Computed values

| Crystal | Symmetry | System | Method | Remark | Result | experiment |
|---|---|---|---|---|---|---|
| Pb2HfZrO6 | R3m | +2.4% biaxial strain in the (11-20) plane | HSE06@PBE | - | calculated minimum direct band gap 4.439 eV | - |
| GeS (germanium monosulfide) | - | freestanding sheet, isotropic in-plane strain of -1% | PBE | - | electron affinity χ 3.37 eV | - |
| Cs2CuAlBr6 | Fm-3m | - | PET-OMAD-S (machine-learned potential) | - | second-order elastic constant C11 17.30 GPa; second-order elastic constant C12 42.41 GPa; second-order elastic constant C44 19.59 GPa | - |
| Ta3VO10 | Pm | - | HSE06 | - | calculated minimum direct band gap 2.682 eV | - |
| gamma′-trinickel aluminide | - | under 16 GPa | PBE | - | calculated band gap 0.00 eV | Ni3Al (Cu3Au type, Pm-3m) at ambient pressure: band gap = 0 eV (a metal, no gap) |
| In2GaN2Sb | P3m1 | - | PET-OMAD-S (machine-learned potential) | - | cell volume per atom 18.4 Å³ per atom | - |
| Al3P2As | P3m1 | - | PBEsol | - | electron effective mass 0.32 m_e | - |
| alpha-Si3N4 | P31c | -3% biaxial strain in the (0001) plane | HSE06 | - | calculated band gap 6.63 eV | unstrained Si3N4 (P31c): optical gap = 5.6 eV (powder, diffuse reflectance edge) |
| Ge2ZrTiO6 | I4mm | under 15 GPa | PBEsol | doubtful | shortest bond length from Ti to its first coordination sphere 1.746 Å; largest Ti–ligand distance in the first coordination shell 1.746 Å | - |
| Fe2CoAu | P4/mmm | - | PBEsol | - | electronic density of states near the Fermi level (within about 0.2 eV) 1.003 states/eV per atom; ⟨vF⟩ 2.753 10⁵ m/s; DOS spin polarization near EF -67.86 %; maximum local spin moment 2.705 μB | - |
| CuRu2P2I2 | F-43m | [111] axis strained uniaxially by +1% | PBEsol | - | electronic density of states near the Fermi level (within about 0.4 eV) 0.444 states/eV per atom | - |
| TiGeO4 | Pmmm | [100] axis strained uniaxially by -2% | GLLB-SC | - | calculated minimum direct band gap 3.332 eV | - |
| NiAs-type beryllium telluride | - | - | GFN1-xTB (tight binding) | - | energy difference ΔE with respect to the zincblende phase 828.4 meV/atom | - |
| delafossite AgTaN2 | R-3m | biaxially strained by +1% in the (11-20) plane | PBE | - | cell volume per atom 13.9 Å³ per atom | - |
| CuScW2O8 | P2 | - | HSE06 | - | calculated minimum direct band gap 1.845 eV | - |
| VNbC2 | P4/mmm | - | revTPSS | - | electronic density of states near the Fermi level (within about 0.2 eV) 0.503 states/eV per atom; ⟨vF⟩ 5.181 10⁵ m/s | - |
| NbTaS2Se2 | P3m1 | biaxially strained by -3% in the (0001) plane | PBE | - | electronic density of states near the Fermi level (within about 0.2 eV) 0.830 states/eV per atom | - |
| Ni2OSBr2 | Pmm2 | under 3 GPa | rev-vdW-DF2 | - | net magnetization 0.07 μ_B/atom | - |
| Mo3Se5S | - | freestanding sheet, isotropic in-plane strain of +0.75% | PW91 | - | calculated minimum direct band gap 1.407 eV | - |
| Sn4C3Ge | P3m1 | under 4 GPa | rev-vdW-DF2 | - | cell length a 3.657 Å; lattice parameter c 12.61 Å; mass density 6.636 g/cm^3; mean nearest-neighbor separation 2.235 Å; shortest bond length from C to its first coordination sphere 2.182 Å; largest C–ligand distance in the first coordination shell 2.218 Å | - |
| hexagonal boron nitride | - | +1.5% biaxial strain parallel to (0001), zero out-of-plane strain | HSE06@PBE | - | calculated band gap 4.67 eV | unstrained BN (h-BN, P63/mmc): band gap = 6.1 eV |
| ZnO (zinc oxide) | P42/mnm | - | HSE06@PBE | - | calculated band gap 2.56 eV | ZnO (hexagonal, P63mc): band gap = 3.3 eV |
| NaCl-type barium telluride | - | - | PBE | without LO-TO splitting | maximum zone-center phonon frequency (no LO-TO splitting) 92 1/cm | - |
| Pb2BiTaO6 | P4/mmm | using the Ba2BiTaO6 cell parameters | LDA | - | calculated band gap 0.00 eV | - |
| Ir6PtNi | P-6m2 | - | LDA | doubtful: it includes the strain energy of another functional's geometry | formation energy from the elements 0.17 eV per atom | - |
| YSc2N3 | Cmcm | - | r²SCAN | - | bulk modulus 157 GPa | - |
| HfC | P63mc | -1.5% biaxial strain in the (0001) plane, other dimensions held | PBE | doubtful | static dielectric constant κ 20.7 | - |
| Hg2Zn2SeSTe2 | Pmm2 | - | PET-OMAD-S (machine-learned potential) | - | cell volume per atom 27.3 Å³ per atom | - |
| Al2BiBr | Cm | - | r²SCAN+D3(BJ)-ATM | doubtful | electron effective mass 0.31 m_e | - |
| AlBN2 | P-62m | - | HSE06@PBE | - | calculated band gap 3.81 eV | - |
| Pd4ZnPb | P-6m2 | - | r²SCAN | - | calculated band gap 0.00 eV | - |
| TiBiSc2O6 | R32 | - | MACE-MPA-0 (machine-learned potential) | without LO-TO splitting | maximum zone-center phonon frequency (no LO-TO splitting) 630 1/cm | - |